{"formula": "Zr₂V₂GeSi", "sg": "P4mm, tetragonal", "xc": "r2SCAN", "atomic volume [Å³ per atom]": 17}
{"formula": "CsPbAs", "sg": "R3m, rhombohedral", "xc": "PBEsol", "atomic volume [Å³ per atom]": 37}
{"formula": "YGaSi2", "sg": "P4/mmm", "xc": "SevenNet-0 (machine-learned potential)", "remark": "doubtful: it relaxed to a cell whose proportions differ from the given one's by over 8%", "atomic volume [Å³ per atom]": 19}
{"formula": "BaSrNi2S6", "sg": "P-6m2", "case": "1 + 1 superlattice", "xc": "HSE06", "atomic volume [Å³ per atom]": 21}
{"formula": "TaPd₅", "sg": "C2/m, monoclinic", "xc": "HISS", "atomic volume [Å³ per atom]": 15}
{"formula": "TbYCuInC", "sg": "Pmmm", "case": "3 + 3 superlattice", "xc": "PBEsol", "atomic volume [Å³ per atom]": 19}
{"formula": "MnP-type PdSi", "sg": "Pnma", "xc": "r2SCAN", "atomic volume [Å³ per atom]": 15, "experiment": "volume = 14.65 Å³/atom (diffraction)"}
{"formula": "GeIBr", "sg": "P3m1, trigonal", "case": "3 + 3 superlattice", "xc": "r2SCAN+rVV10", "atomic volume [Å³ per atom]": 32}
{"formula": "KRbGd2Se2S2", "sg": "Pm", "case": "2 + 2 superlattice", "xc": "MACE-MPA-0 (machine-learned potential)", "atomic volume [Å³ per atom]": 30}
{"formula": "ReMoB₂", "sg": "P2/c, monoclinic", "case": "2 + 2 superlattice", "xc": "r2SCAN", "atomic volume [Å³ per atom]": 10}
{"formula": "La2ZnCdSi2", "sg": "Imm2", "case": "1 + 1 superlattice", "xc": "PBEsol", "atomic volume [Å³ per atom]": 23}
{"formula": "Mo₃WTe₂S₂Se₄", "sg": "Pm, monoclinic", "case": "4 + 4 superlattice", "xc": "rev-vdW-DF2", "atomic volume [Å³ per atom]": 21}
{"formula": "Ca₂LiCdGa₆", "sg": "P-4m2, tetragonal", "case": "2 + 2 superlattice", "xc": "PBEsol", "atomic volume [Å³ per atom]": 20}
{"formula": "RuPtCoNi2Al3", "sg": "R3m", "case": "1 + 1 superlattice", "xc": "PBEsol", "atomic volume [Å³ per atom]": 12}
{"formula": "Au2InSn", "sg": "P-3m1", "case": "2 + 2 superlattice", "xc": "r2SCAN+D3(BJ)-ATM", "atomic volume [Å³ per atom]": 22}
{"formula": "ordered Hf₀.₅Zr₀.₅O₂", "sg": "Pm, monoclinic", "case": "1 + 1 superlattice", "xc": "PBEsol", "atomic volume [Å³ per atom]": 11}